According to revPBE, ScZn2 [I41/amd] has an average DOS within approximately ±0.4 eV of the Fermi level of 0.643 states/eV per atom.
According to B3PW91, rhombohedral AsI$_3$ [R-3, rhombohedral] (under 2 GPa) has a calculated E$_g$ (direct) of 3.055 eV.
At the GW (G0W0 from PBE) level, Ba2NF [P-3m1] shows a calculated E$_g$ (direct) of 2.310 eV.
At the revPBE level, Hf4ZnSn [C2/m] (-1.5% biaxial strain in the (001) plane) shows an average DOS within approximately ±0.2 eV of the Fermi level of 0.464 states/eV per atom, a ΔE vs. the undeformed cell of 4.662 meV atom⁻¹ and a half-trace of the in-plane stress tensor (compression negative) of -2.212 GPa.
According to PBE, RuNiCu [Fmm2] has a volumetric mass density of 9.822 g/cm^3, a mean nearest-neighbor separation of 2.488 angstrom, a unit-cell edge length a of 2.712 angstrom, a b lattice parameter of 4.315 angstrom, a unit cell dimension c of 12.91 angstrom and an average distance from the Ru site to its 14 nearest neighbors of 2.731 angstrom.
In the lab, CSi (cubic, beta, F-43m) shows a formation enthalpy of -65.3 kJ/mol, or -0.338 eV/atom (298.15 K). According to LDA, orthorhombic CSi [Pmm2, orthorhombic] (remark: doubtful: it includes the strain energy of another functional's geometry) has a formation energy from the elements of 0.83 eV/atom.
Experiment gives BaSe (Fm-3m) at ambient pressure a volume of 35.94 Å³/atom (diffraction). According to r²SCAN+D3(BJ), NaCl-type BaSe (under 0.5 GPa) has an atomic volume of 36.1 A^3/atom.
According to r²SCAN+rVV10, monoclinic S$_3$Zr [P2$_1$/m, monoclinic] has an atomic volume of 20.9 A^3/atom.
At the PET-OMAD-S (machine-learned potential) level, orthorhombic Hf$_2$MoRu$_3$Si$_3$ [Amm2, orthorhombic] shows a B$_0$ of 214 GPa.
At the PBEsol level, monoclinic AsNb$_3$P$_2$ [Cm, monoclinic] (+2% equibiaxial strain in (010)) shows a calculated band gap of 0.00 eV.
At the SCAN level, B2 AlRh [Pm-3m, cubic] shows an atomic volume of 13.1 A^3/atom.
At the PET-OMAD-S (machine-learned potential) level, tetragonal NbP [I4$_1$md, tetragonal] shows a formation energy from the elements of -1.10 eV/atom.
As measured, TiO2 (rutile, P42/mnm) at ambient pressure has a density of 4.24 g/cm³. According to PBE, rutile TiO2 [P42/mnm] (at 4.5 GPa) has a volumetric mass density of 4.227 g/cm^3, a mean nearest-neighbor separation of 1.952 angstrom and a smallest separation between any titanium atom and another atom of 1.952 angstrom.
At the PBEsol level, tetragonal La$_2$O$_6$W [I-42m, tetragonal] (+1% equibiaxial strain in (001)) shows a unit-cell edge length a of 4.298 angstrom, a unit cell dimension c of 16.05 angstrom, a volumetric mass density of 6.246 g/cm^3, a mean nearest-neighbor separation of 2.068 angstrom, a shortest W nearest-neighbour distance of 1.788 angstrom and a largest W–ligand distance in the first coordination shell of 1.788 angstrom.
In the lab, AlO3Sc (perovskite, Pnma) shows a shear modulus of 140 GPa (isotropic aggregate), a longitudinal speed of sound of 10.08 km/s (isotropic aggregate value) and a transverse speed of sound of 5.72 km/s (isotropic aggregate). According to SevenNet-0 (machine-learned potential), orthorhombic AlO$_3$Sc [Imma, orthorhombic] has a shear modulus (VRH average) of 86.89 GPa, an isotropic Young's modulus in the Voigt–Reuss–Hill (VRH) scheme of 229.1 GPa, a ν (Hill average) of 0.318, a longitudinal sound velocity v$_l$ (polycrystalline) of 8.946 km s⁻¹, a shear sound speed (polycrystalline) of 4.622 km s⁻¹ and an elastic Debye temperature θ$_D$ of 720.1 K.
According to PBE+D3, Cd2Zn6SeS5Te2 [Cmm2] (+2% biaxial strain in the (001) plane, other dimensions held) has an electron band mass of 0.11 m_0.